Simulation summary

## YAgSSe (Cmm2)
r2SCAN+D3(BJ)-ATM results
computed E$_{g}$^dir: 1.320 eV

## rhombohedral Sb2Te3 (R-3m), +0.8% uniaxial strain along [1-100]
r2SCAN+D3(BJ) results
average volume per atom: 32.8 Å3/atom
measured: unstrained Sb2Te3 (R-3m): volume 31.24 Å³/atom (diffraction)

## Sc4Au3In (R-3m), at 4.5 GPa
r²SCAN results
change in cell volume: -3.914 %

## CrCoN$_{2}$ (No. 186)
HSE results
remark: doubtful: a missing or small moment may come from starting with too little spin, or none; without LO-TO splitting
highest-frequency Γ mode without LO–TO splitting: 937 cm⁻¹

## Pb2AlNbO6 (Pmm2)
r²SCAN results
hole effective mass (harmonic mean over directions): 0.524 m_0

## CaSrO$_{2}$ (No. 166), -1.5% biaxial strain in the (11-20) plane
PET-OMat-S (machine-learned potential) results
average volume per atom: 15.5 Å3/atom

## spinel Ge$_{3}$N$_{4}$
mBEEF results
ΔH$_{f}$: -0.03 eV per atom
measured: Ge3N4 (phase not stated): formation enthalpy -15.1 kcal/mol (298 K)

## Ti$_{2}$BN (No. 63), +0.75% shear strain between [100] and [010]
BLYP results
computed band gap: 0.00 eV

## antifluorite Rb$_{2}$O (No. 225)
SevenNet-l3i5 (machine-learned potential) results
average volume per atom: 27.0 Å3/atom
measured: volume 25.52 Å³/atom (diffraction)

## Ga$_{5}$InB$_{2}$N$_{8}$ (No. 160)
LDA results
hole effective mass (harmonic mean over directions): 0.650 m_0

## Al5P2AsSb2 (R3m), -2% biaxial strain in the (0001) plane
r²SCAN results
ε$_{zz}$ (z normal to the (0001) plane): 1.004 %

## AlInB$_{2}$N$_{4}$ (No. 6)
r²SCAN results
average volume per atom: 9.1 Å3/atom